Computed values

compound & space group & system & theory & computed band gap [eV] & lab value \\
\hline
HfTaTe4 & P2/m, #10 & - & DFT (r2SCAN) & 0.00 & - \\
MoN & P63/mmc & +1.6% biaxial strain in the (0001) plane & DFT-PBEsol & 0.00 & unstrained MoN (phase not stated): band gap 0 eV (a metal, no gap) \\
Al2SeS & P-6m2 & - & HSE06@PBE & 1.95 & - \\
Al3P2Sb & P3m1, #156 & - & DFT (r2SCAN) & 0.48 & - \\
LiZnSb & P63mc & +1.2% uniaxial strain along [010] & HSE06@PBE & 0.84 & - \\
Ga3PAsSb & Imm2, #44 & +1% (001) biaxial strain & HSE06@PBE & 0.96 & - \\
PbSn3S4 & R-3m, #166 & pressurized to 1.5 GPa & DFT-PBE & 0.00 & - \\
WMoO6 & - & sheet, +1% biaxial strain in its plane & hybrid DFT (HSE06) & 2.68 & - \\
ordered MoS0.25Se1.75 & Pm, #6 & +1.5% (001) biaxial strain & DFT (LDA) & 0.59 & - \\
β′-MoO3 & P21/c, #14 & - & rVV10 & 1.75 & MoO3 (Pnma): band gap 2.9 eV (direct) \\
TaNbMo2C2 & P3m1 & P3m1 order with 40% unlike pairs & DFT-PBE & 0.00 & - \\
ZnGaAlO4 & Imma, #74 & +4.5% (100) biaxial strain & PBE0@PBE & 4.95 & - \\
ordered Ta0.75Nb0.25S2 & Pmm2, #25 & +1% (010) biaxial strain, out-of-plane dimension fixed & optB88-vdW & 0.00 & - \\
KLiH2O2 & Pm, #6 & -1% (100) biaxial strain & HSE06@PBE & 4.79 & - \\
Pb4SSe2Te & Pmm2, #25 & pressurized to 1.5 GPa & hybrid DFT (HSE06) & 0.35 & - \\
FeCoAl2 & Pmc21 & - & vdW-DF-cx & 0.00 & - \\
SnSi2O6 & C222, #21 & - & PBE0 & 5.89 & - \\
Ga3Al2PAs4 & R3m, #160 & - & DFT (LDA) & 0.76 & - \\
Zn2Hg2S3Se & Pmm2, #25 & - & PBE+D3(BJ) & 0.28 & - \\
cubic BaSnO3 & Pm-3m, #221 & uniaxial strain ε = +0.5% along [111] & PBE0@PBE & 3.27 & unstrained BaSnO3 (perovskite, Pm-3m): band gap 3.1 eV \\
ordered In0.75Ga0.25P & P-43m, #215 & - & PBE0@PBE & 2.31 & In0.75Ga0.25P (P63mc): band gap 1.6 eV (nanostructure, 10 K, photoluminescence assigned to band-to-band emission) \\
AlNbTe4 & I222, #23 & strained +2.25% in shear between [010] and [001] & DFT (r2SCAN) & 0.63 & - \\
ordered Hf0.5Zr0.5O2 & P-4m2, #115 & - & GW (G0W0@PBEsol) & 6.03 & - \\
KAlRu2O6 & Imm2 & +1% biaxial strain in the (001) plane & WC & 0.00 & - \\